Crystal  Space group  Case  Theory  Remark  Result  experiment
In$_5$AlP$_4$As$_2$  #156  -  v2-sregTM  -  m$_h$* (harmonic average over directions) 0.170 m0  -
MoPd$_6$Zn  #123  -  GGA-PBEsol  -  C$_{33}$ 277.9 GPa; C$_{44}$ 113.3 GPa; ν$_H$ 0.312; longitudinal acoustic velocity (polycrystalline average) 5.315 km/s; transverse sound velocity v$_t$ of the polycrystalline aggregate 2.777 km/s; Debye characteristic temperature from elastic data 380.3 K  -
Sc$_3$GaN  #221  -  MS0  -  calculated energy band gap 0.00 eV  -
LaFClI  #160  (0001) biaxial strain, ε = +1.5%  PET-MAD-S 1.6+D3(BJ) (machine-learned potential)  -  E$_{strained}$ − E$_{unstrained}$ 2.848 meV atom⁻¹; avg. in-plane stress (+ = tension) 1.559 GPa  -
WTaGeSi$_3$  #38  -  r²SCAN  -  density of states N(E) averaged over approximately E$_F$ ± 0.2 eV 0.229 states/eV per atom; direction-averaged ω$_p$ 4.418 eV; orientation-averaged ρλ product 17.68 10⁻¹⁶ Ω m²  -
Ge$_3$C  #164  -  r²SCAN  without LO-TO splitting  highest-frequency Γ mode without LO–TO splitting 632 cm-1  -
MoSi2C3  P63mc  -  HSE12+SOC  -  density of states N(E) averaged over approximately E$_F$ ± 0.4 eV 0.170 states/eV per atom  -
Hf$_6$NiGa$_2$  #189  -  r²SCAN  -  density of states N(E) averaged over approximately E$_F$ ± 0.2 eV 0.933 states/eV per atom  -
zinc monoselenide  #180  -  vdW-DF3-opt1  -  cell volume per atom 20.3 Å³/atom  ZnSe (F-43m): volume 22.76 Å³/atom (diffraction)
Ba$_2$MnO$_3$  #71  same cell size and shape as Sr$_2$MnO$_3$  HSEsol  -  calculated energy band gap 0.00 eV  -
Sc$_2$GeSb$_2$Te$_7$  #164  -  DFT-LDA  -  C$_{33}$ 50.60 GPa; C$_{44}$ 17.37 GPa; ν$_H$ 0.256  -
Si$_3$C  #164  uniaxial strain ∥ [11$\bar{2}$0]: +3%  HSE  -  calculated energy band gap 0.00 eV  -